C1 Hf4 N7 Ti4 [Amm2, no. 38], at 5 gigapascals; GGA-PBE; DOS within ~0.4 eV of EF: 0.326 states/eV per atom
Mo3 Re1 S4 Se4 [P3m1, no. 156]; GFN1-xTB (tight binding) (remark: doubtful: it relaxed to a cell whose proportions differ from the given one's by over 8%); DOS within ~0.4 eV of EF: 0.276 states/eV per atom
Al4 Cu1 Ru1 [P4/nmm, no. 129], under biaxial strain of -2% in the (001) plane; PW91; DOS within ~0.4 eV of EF: 0.432 states/eV per atom; mean biaxial stress (tension positive): -2.377 GPa
C14 NbFe2, under biaxial strain of +2% in the (0001) plane; GGA-PBE; DOS within ~0.4 eV of EF: 1.391 states/eV per atom; electron spin polarization in an energy window around EF: -5.75 %; largest local spin magnetic moment μ_spin: 1.467 μ_B; mean biaxial stress (tension positive): 6.336 GPa
Co2 Ni1 Ru1 Si8 [P2/m, no. 10], under biaxial strain of -0.5% in the (001) plane; SCAN; DOS within ~0.4 eV of EF: 0.313 states/eV per atom
Fe3O5 [Amm2], +3% shear strain between [010] and [100]; GGA-PBE (remark: doubtful); DOS within ~0.4 eV of EF: 0.727 states/eV per atom
Hf1 Nb5 Si6 Ti4 [Amm2, no. 38]; GGA-PBE; DOS within ~0.4 eV of EF: 0.735 states/eV per atom
Co3 Ir1 Ru3 [P3m1, no. 156], -3% axial strain in the [0001] direction; GGA-PBE; DOS within ~0.4 eV of EF: 1.115 states/eV per atom; electron spin polarization in an energy window around EF: -14.14 %; largest local spin magnetic moment μ_spin: 1.696 μ_B; longitudinal stress in uniaxial tension (+) or compression (−): -12.26 GPa
Nb2 S1 Se7 W2 [Pm, no. 6], under biaxial strain of +2% in the (001) plane; GGA-PBE; DOS within ~0.4 eV of EF: 0.443 states/eV per atom
Mn4 Ni3 Pd1 [Im-3m, no. 229], under biaxial strain of +3% in the (111) plane; AM05; DOS within ~0.4 eV of EF: 0.798 states/eV per atom; largest local spin magnetic moment μ_spin: 3.471 μ_B
Nb1 Ni1 Si2 [Pmm2, no. 25]; GGA-PBEsol; DOS within ~0.4 eV of EF: 0.447 states/eV per atom
Ge1 Ni4 Si1 [Pmc21, no. 26]; optB88-vdW; DOS within ~0.4 eV of EF: 0.429 states/eV per atom
B2 MnHg; r²SCAN+rVV10; DOS within ~0.4 eV of EF: 0.458 states/eV per atom; largest local spin magnetic moment μ_spin: 4.154 μ_B [lab value: ordered moment 3.7 μB (powder, for Mn, neutron diffraction)]
Al1 Hf4 N3 [P63/mmc, no. 194]; GGA-PBE; DOS within ~0.4 eV of EF: 0.216 states/eV per atom
nickel(II) oxide [P4/nmm, no. 129]; rev-vdW-DF2; DOS within ~0.4 eV of EF: 0.861 states/eV per atom; maximum zone-centre vibrational frequency of the computational cell: 608.0 cm⁻¹
HfTiNbN3 [P3m1]; MS2; DOS within ~0.4 eV of EF: 0.399 states/eV per atom
Cr1 O8 V3 [C2/m, no. 12], under biaxial strain of +1.5% in the (100) plane; GGA-PBE; DOS within ~0.4 eV of EF: 0.468 states/eV per atom; electron spin polarization in an energy window around EF: 86.75 %; largest local spin magnetic moment μ_spin: 2.529 μ_B; energy relative to the unstrained structure: 3.941 meV per atom; mean biaxial stress (tension positive): 4.370 GPa
Co7 Fe8 Ni1 [P4/mmm, no. 123], at 6 gigapascals; LDA (VWN); DOS within ~0.4 eV of EF: 0.949 states/eV per atom; electron spin polarization in an energy window around EF: -57.34 %; largest local spin magnetic moment μ_spin: 2.709 μ_B
C2 Si1 Ta3 [P63/mmc, no. 194], under biaxial strain of -0.5% in the (0001) plane; GGA-PBE; DOS within ~0.4 eV of EF: 0.442 states/eV per atom
VCoSi [Pnma], +1% biaxial strain in the (001) plane; GGA-PBEsol; DOS within ~0.4 eV of EF: 0.810 states/eV per atom
Nb1 S4 W1 [P21/m, no. 11], at 6 gigapascals; PBE+D3(BJ); DOS within ~0.4 eV of EF: 0.357 states/eV per atom
C1 N1 Nb2 [P4/mmm, no. 123]; GGA-PBE (remark: doubtful); DOS within ~0.4 eV of EF: 0.476 states/eV per atom
spinel GeFe2O4; GGA-PBE; DOS within ~0.4 eV of EF: 0.483 states/eV per atom; electron spin polarization in an energy window around EF: -98.65 %; largest local spin magnetic moment μ_spin: 3.412 μ_B [lab value: ordered moment 3 μB (for Fe, give or take 0.1, in a non-coplanar order with six propagation vectors, by neutron diffraction, on a single crystal)]
YMn6Sn6 [P6/mmm]; SCAN; DOS within ~0.4 eV of EF: 0.715 states/eV per atom; electron spin polarization in an energy window around EF: -36.47 %; largest local spin magnetic moment μ_spin: 3.197 μ_B [lab value: ordered moment 2.25 μB (for Mn, 2 K, neutron diffraction)]
corundum-type V2O3 [R-3c], spins ferromagnetic; WC; DOS within ~0.4 eV of EF: 0.546 states/eV per atom; electron spin polarization in an energy window around EF: 37.58 %; largest local spin magnetic moment μ_spin: 0.932 μ_B [lab value: V2O3 (R-3c): ordered moment 1.2 μB (for V)]
ZrTaC2 [P2/m]; LDA; DOS within ~0.4 eV of EF: 0.264 states/eV per atom
Bi3 Ga2 In1 N6 [P3m1, no. 156]; r²SCAN; DOS within ~0.4 eV of EF: 0.240 states/eV per atom
V2CrTa3C6 [C2/m]; GGA-PBE; DOS within ~0.4 eV of EF: 0.451 states/eV per atom; electron spin polarization in an energy window around EF: 11.49 %; largest local spin magnetic moment μ_spin: 1.546 μ_B
Bi1 Cs1 O8 Re2 [P-3m1, no. 164], under biaxial strain of -1.5% in the (0001) plane; r²SCAN; DOS within ~0.4 eV of EF: 0.453 states/eV per atom; energy relative to the unstrained structure: 1.207 meV per atom; mean biaxial stress (tension positive): -0.734 GPa
Hf1 Nb1 O4 [Pc, no. 7], lattice parameters set to HfVO4 values; GGA-PBEsol; DOS within ~0.4 eV of EF: 0.394 states/eV per atom
Mo2 Re1 S8 W1 [P-6m2, no. 187]; GGA-PBEsol; DOS within ~0.4 eV of EF: 0.245 states/eV per atom
Nb1 S3 Se5 W3 [Pm, no. 6], under biaxial strain of +1.2% in the (001) plane; GFN1-xTB (tight binding); DOS within ~0.4 eV of EF: 0.294 states/eV per atom; energy relative to the unstrained structure: 3.026 meV per atom; mean biaxial stress (tension positive): 2.161 GPa